DFT results

Crystal  Symmetry  System  Functional  Remark  Result  lab value
CuAu-ordered Ga2AsSb  -  -2.4% (001) biaxial strain  DFT-LDA  without LO-TO splitting  highest-frequency Γ mode without LO–TO splitting 255 1/cm  -
trigonal Mg2ZnO3  #156  ordered P3m1 structure with 33% unlike-atom pairs  LAK  doubtful: it includes the strain energy of another functional's geometry  energy relative to the P3m1 ordering with 17% unlike pairs -1.421 meV per atom  -
monoclinic LaCu2InO4  #12  -  SevenNet-0 (machine-learned potential)  -  lowest ω_opt(Γ) (< 0 if imaginary) 75.22 1/cm  -
orthorhombic CsPbBr3  Pnma  -  DFT (PBE)  -  formation enthalpy -1.41 eV per atom  -
SnSe2  -  2D slab, under an in-plane biaxial strain of +2%  RPBE  -  VBM depth below vacuum 5.95 eV  -
rhombohedral NiO2  #166  -  PBE+D3(BJ)  -  volume 11.0 Å³ per atom  -
trigonal RuCo2Si6  #164  -  MACE-MPA-0 (machine-learned potential)  without LO-TO splitting  highest-frequency Γ mode without LO–TO splitting 355 1/cm  -
tetragonal Sc3GaN4  #123  -  PET-OMat-S (machine-learned potential)  -  formation enthalpy -1.45 eV per atom  -
monoclinic Pt4SiGe3  #6  -  optB88-vdW  -  volume 17.0 Å³ per atom  -
cubic HfZr3Se8  #215  under an applied pressure of 0.5 GPa  HSE06@PBE  -  calculated energy band gap 1.52 eV  -
hexagonal WSSe  #187  +3% (0001) biaxial strain  PBE+D3(BJ)  -  lattice parameter a 3.309 Å; lattice parameter c 24.67 Å; crystal density 8.373 g/cc; mean nearest-neighbor separation 2.482 Å; shortest W–X distance (X in the first shell) 2.434 Å; first-shell W bond distance (max.) 2.547 Å  -
monoclinic Ga2Te3  #9  -  GLLB-SC  -  calculated direct gap Eg,dir 1.406 eV  -
Al2NP  R-3m  -  DFT (PBE)  -  volume 12.1 Å³ per atom  -
tetragonal V2Se5  #139  under an applied pressure of 6 GPa  DFT (PBEsol)  doubtful: the k-mesh, or the interpolation on it, may be too coarse  mean density of states in a window of roughly ±0.2 eV centred on EF 0.682 states/eV per atom  -
tetragonal HfZr3O8  #115  +3% (001) biaxial strain  DFT (PBEsol)  -  calculated direct gap Eg,dir 3.538 eV  -
monoclinic ZrTi3O8  #8  -3% (100) biaxial strain  GFN1-xTB (tight binding)  -  volume 11.0 Å³ per atom  -
rock-salt RbBr  #225  -  PET-OMAD-S (machine-learned potential)  -  volume 40.1 Å³ per atom  volume = 40.65 Å³/atom (diffraction)
cubic MgZnSc4O8  #216  uniaxially strained by +1.2% along [001]  rev-vdW-DF2  -  harmonic average of the effective mass of holes over crystal directions 1.070 m_0  -
trigonal Sc3C2I  #164  -  SevenNet-0 (machine-learned potential)  -  volume 16.7 Å³ per atom  -
fcc Ta  -  -  DFT (PBEsol)  -  mean density of states in a window of roughly ±0.2 eV centred on EF 1.206 states/eV per atom; avg. Fermi velocity vF 5.708 10⁵ m/s; energy relative to bcc 260.8 meV per atom  -
tetragonal TiTaN2  #123  +2% (001) biaxial strain  DFT (PBEsol)  -  calculated energy band gap 0.00 eV  -
NaInBr4  P3m1  -  DFT-LDA  -  volume 26.2 Å³ per atom  NaInBr4 (P212121): volume = 32.80 Å³/atom (diffraction)
trigonal GaInSb2  #156  -  PW91  -  calculated energy band gap 0.00 eV  Ga0.5In0.5Sb (alloy, F-43m): band gap = 0.43 eV
Ge-II  -  -  GFN1-xTB (tight binding)  -  mean density of states in a window of roughly ±0.4 eV centred on EF 0.408 states/eV per atom; energy relative to the diamond cubic phase 459.8 meV per atom  -